- NaBeH$_3$ (sodium beryllium hydride) (#19), start: r²SCAN: G0W0@r2SCAN lowest direct E$_g$^QP (G0W0 from r2SCAN) 8.38 eV, ΔE$_g$ (direct minus fundamental, G0W0 from r²SCAN) 0.18 eV
- Zr2Ga (I4/mcm): r²SCAN enthalpy of formation -0.5 eV per atom [measured: formation enthalpy -160 kJ/mol (give or take 0.022, by direct synthesis calorimetry)]
- Cr$_2$TaO$_6$ (chromium tantalum oxide) (#12): r2SCAN+U+rVV10 crystallographic density D$_x$ 6.81 g/cc, formation energy ΔE$_{cp}$ relative to the most competing phases 14 meV atom⁻¹
- BiAuSe$_2$ (bismuth gold selenide) (#166): r2SCAN+rVV10 crystallographic density D$_x$ 7.40 g/cc, cohesive energy 3.09 eV per atom
- Hf$_3$TiTe$_2$ (hafnium titanium telluride) (#12): GGA-PBEsol crystallographic density D$_x$ 10.42 g/cc, total DOS at the Fermi energy 0.74 per eV per atom
- Ba2GaTaO6 (Cmcm): r²SCAN volume per atom 13 Å^3/atom
- CsYMnS3 (Cmcm): r2SCAN+rVV10 volume per atom 27 Å^3/atom
- rutile MgF$_2$ (#136): r²SCAN bulk modulus 105 GPa [measured: bulk modulus 102 GPa (298 K)]
- MnVO$_4$ (manganese vanadium oxide) (#8): r2SCAN+U enthalpy of formation -2.2 eV per atom
- BiSrO$_2$I (#63): GGA-PBE crystallographic density D$_x$ 6.30 g/cc, formation energy ΔE$_{cp}$ relative to the most competing phases -115 meV atom⁻¹, cohesive energy 4.17 eV per atom
- Ca$_2$FeNbO$_6$ (calcium iron niobium oxide) (#146): r2SCAN+U max. atomic moment 3.97 μ_B, J$_s$ 0.00 T, lowest energy among non-FM spin configurations, referenced to FM -19 meV per magnetic atom
- Mg-W-Pt compound MgWPt$_6$ (#225): r²SCAN theoretical energy gap 0.0 eV
- antifluorite Rb$_2$O (#225): an optimally tuned hybrid (PBE-based, with a spin-orbit correction) offset of the lowest direct gap above the band gap, calculated with the optimally tuned hybrid 0.67 eV
- CsTlHfO3 (Cmcm): HSE06 volume per atom 23 Å^3/atom
- Ni2B3S3 (R-3): GGA-PBE magnetic moment 0.0 μ_B/atom
- HfZrBr$_4$ (hafnium zirconium bromide) (#11): HSE06 theoretical lowest direct bandgap 0.97 eV
- CaBe2B2O6 (P1): AFQMC on cohesion (with the RPA's size correction) atomisation energy per atom calculated with AFQMC 6.32 eV per atom, proportion of the cohesion energy arising from correlation effects 27 %
- Zr3N3I2Cl2 (P1): r2SCAN+rVV10 crystallographic density D$_x$ 4.64 g/cc, cohesive energy 5.57 eV per atom
- Li$_3$RhSi (lithium rhodium silicide) (#160): r2SCAN+rVV10 crystallographic density D$_x$ 3.78 g/cc, cohesive energy 3.54 eV per atom, total DOS at the Fermi energy 0.326 per eV per atom
- CdNi2TeO6 (R3): r2SCAN+U crystallographic density D$_x$ 6.66 g/cc, formation energy ΔE$_{cp}$ relative to the most competing phases 8 meV atom⁻¹
- NH$_4$CoF$_3$ (#140): r2SCAN+rVV10 volume per atom 8 Å^3/atom
- Fe$_2$SeS$_3$ (#4): r²SCAN magnetic moment 0.0 μ_B/atom
- TiFeAs (Pnma): r2SCAN+rVV10 crystallographic density D$_x$ 7.07 g/cc, formation energy ΔE$_{cp}$ relative to the most competing phases 29 meV atom⁻¹, cohesive energy 4.99 eV per atom, total DOS at the Fermi energy 0.52 per eV per atom
- MnSr$_2$O$_3$F (#129): r²SCAN enthalpy of formation -3.0 eV per atom